First-principles data

compound, symmetry, system, functional, remark, volume [Å³ per atom], experimental value
ScSi2TaO8, #119, -, SevenNet-0 (machine-learned potential), -, 10.7, -
HfNbSiGe, #47, -, PET-OMat-S (machine-learned potential), -, 17.5, -
CdZn3STe3, #6, -, Stillinger-Weber (force field), -, 27.4, -
AlSc2InN4, #139, -, DFT-PBEsol, -, 10.9, -
In2NAs, #160, -, DFT-PBE, -, 22.3, -
Mg2Lu, #194, -, DFT-PBEsol, -, 24.7, -
Tm3Ni8Si4, #186, -, DFT-PBE, -, 14.0, -
WC-type NbN, -, -, DFT (LDA), -, 10.4, volume 10.44 Å³/atom (diffraction)
Cd5SSe2Te2, #160, uniaxial [0001] strain of -0.5%, SevenNet-0 (machine-learned potential), -, 31.6, -
Al2PAs, #6, -, PET-OMat-S (machine-learned potential), -, 22.2, -
TiO2, P6222, +1% biaxial strain in the (10-10) plane, Buckingham (force field), -, 21.5, unstrained TiO2 (P42/mnm): volume 10.40 Å³/atom (diffraction)
BaSrMn2O6, #187, -, DFT-PBE, not the ground state, 13.5, -